DFT results

tetragonal TaCo2Al(110) (P4/mmm), 7.9 Å film by DFT (r2SCAN) (remark: doubtful: it includes the strain energy of another functional's geometry) → surface energy 2.60 J/m2
monoclinic CoNiAl2(100) (P21), 4.6 Å film by MACE-MPA-0 (machine-learned potential) → surface energy 1.88 J/m2
trigonal PdTeSe (P3m1), neutral hydrogen interstitial (H_i), 27-atom cell, from the pure elements by WC (remark: doubtful: it includes the strain energy of another functional's geometry) → formation energy 0.46 eV
ordered Al0.25In0.75Se, mercury incorporated on the indium sublattice (Hg_In) (site 2 of 3) in a sheet, 1 in 9 by DFT (PBEsol) → work function 5.46 eV
hexagonal SrPd5 (P6/mmm), lanthanum incorporated on the strontium sublattice (La_Sr), 1 in 6 by DFT (r2SCAN) → density of states within about 0.4 eV of the Fermi level 0.788 states/eV per atom
trigonal In2GaP2As (P3m1) by DFT (PBEsol) → lattice constant a 4.091 Å, lattice constant c 20.27 Å
WS2 (P63/mmc), sheet, 2 layers by rVV10 → ionization potential 5.47 eV [experiment: WS2 (R3m): ionisation energy 5.74 eV (film, 1 layer)]
WSeTe, nanosheet by WC → ionization potential 5.06 eV
CsCl-type FeAl(110), 10.2 Å film by DFT (PBE) → magnetic moment 0.64 μB/atom
trigonal GaBN2(11-20) (P3m1), 8.6 Å film by HSE06@PBE → theoretical smallest direct gap 3.307 eV
monoclinic ordered SnGe0.5Si1.5N4 (Pm) by PBE+D3 → theoretical band gap 1.81 eV
tetragonal HfO2(100), 7.2 Å film by DFT (PBE) → electron affinity 2.09 eV [experiment: HfO2 (phase not stated): electron affinity 2.7 eV]
Ba2ScTaO6 (Amm2), P substituting for O (next to 2 Ta), 16.7% P by DFT (PBE) → lattice constant a 8.330 Å, lattice constant b 6.526 Å, lattice constant c 6.520 Å, mean distance from the doped site to its 2 nearest neighbours 2.562 Å, change in volume per atom 19.91 %
tetragonal ordered Sn0.25Si0.75 (P-4m2), arsenic incorporated on the tin sublattice (As_Sn), 1 in 8 by SevenNet-0 (machine-learned potential) → substitution energy -0.51 eV
monoclinic Hg2P3Cl(001) (C2/c), 11.2 Å film by DFT (PBE) → ionization potential 5.09 eV
monoclinic NbTe2 (C2/m), neutral tellurium vacancy (V_Te) (site 3 of 3), 27-atom cell by DFT (PBEsol) → density of states within about 0.4 eV of the Fermi level 0.532 states/eV per atom
Zr2AlN (P63/mmc), (10-10) surface, 5.6 Å film by DFT (PBE) → work function 4.06 eV
orthorhombic ordered Hf1.5Zr0.5Ga (Fmm2) by PET-OMAD-S (machine-learned potential) → bulk modulus 109 GPa
cubic ordered Hf0.5Zr0.5Mo2 (F-43m), tungsten incorporated on the hafnium sublattice (W_Hf), 1 in 4 by DFT (PBE) → substitution energy 1.68 eV
SrPtIn2 (Cmcm), (001) surface, 11.8 Å film by DFT (PBEsol) → mean distance to the nearest neighbour 2.832 Å, distance between the film's outermost nuclei 10.85 Å, shortest distance between two atoms 2.732 Å
orthorhombic YScIn2N4 (Pmm2) by DFT (PBEsol) → mean electronic relative permittivity 9.332, long-wavelength refractive index (mean over directions) 3.055
Heusler Ni2MnSn(110) (Fm-3m), 8.4 Å film by DFT (PBEsol) → density of states within about 0.2 eV of the Fermi level 0.626 states/eV per atom, spin polarisation near the Fermi level -31.23 %, largest spin moment on one atom 3.783 μB
Ge3Si (P3m1), Al substituting for Si (site 1 of 2), 1 in 8 by DFT (LDA) (remark: doubtful: it includes the strain energy of another functional's geometry) → substitution energy 0.27 eV
Sn3GeF8 (C2) by DFT (PBEsol) → volume 16.9 Å³/atom